Calculated properties

We ran RPBE on LaNi₁₂B₆ (Cmc2₁) and found that its longitudinal speed of sound is 6.29 km/s, its transverse speed of sound is 3.45 km/s and its Debye temperature is 520 K.

When InBr (Cmcm) is calculated with vdW-DF2, the lattice constant a is 4.684 Å, the lattice constant b is 13.255 Å and the lattice constant c is 4.931 Å. Measurements on it find a = 4.46, b = 12.39, c = 4.73 Å (diffraction, on the paper's own axes).